{"compound": "Ba2TiPbO6", "space_group": "Amm2", "method": "PBE", "calculated band-gap energy [eV]": 0.8}
{"compound": "ordered Sc0.75Ga0.25N", "space_group": "Pmmm", "method": "rev-vdW-DF2", "calculated band-gap energy [eV]": 0.5}
{"compound": "body-centered tetragonal ZnO", "method": "LDA", "calculated band-gap energy [eV]": 0.8, "experimental value": "ZnO (P63mc): band gap = 3.37 eV (powder, 10 K, photoluminescence)"}
{"compound": "CrVSe4", "space_group": "Imma", "method": "HSE06", "calculated band-gap energy [eV]": 0.0}
{"compound": "LaAgW2O8", "space_group": "C2/m", "system": "-1% biaxial strain in the (001) plane", "method": "HSE06@PBE", "calculated band-gap energy [eV]": 4.7}
{"compound": "Bi2O2Se", "space_group": "I4/mmm", "method": "HSE06@PBE", "calculated band-gap energy [eV]": 1.2}
{"compound": "Hg3Zn3S5Se", "space_group": "P3m1", "system": "-2% biaxial strain in the (0001) plane", "method": "HSE06", "calculated band-gap energy [eV]": 0.4}
{"compound": "HfZrO4", "space_group": "I41/a", "method": "PBE0@PBE", "calculated band-gap energy [eV]": 7.0}
{"compound": "W2SSe3", "space_group": "P3m1", "method": "PBE0@PBE", "calculated band-gap energy [eV]": 1.9}
{"compound": "InNiSb2", "space_group": "P-4m2", "method": "rSCAN", "calculated band-gap energy [eV]": 0.0}
{"compound": "MoVC", "space_group": "P3m1", "system": "on the lattice of TaVC", "method": "vdW-DF-C09", "calculated band-gap energy [eV]": 0.0, "experimental value": "unstrained MoVC (hexagonal): band gap = 0 eV (a metal, no gap)"}
{"compound": "CaMg2Bi2", "space_group": "P-3m1", "system": "+3% uniaxial strain along [0001], other dimensions held", "method": "HSE06@PBE", "calculated band-gap energy [eV]": 1.1}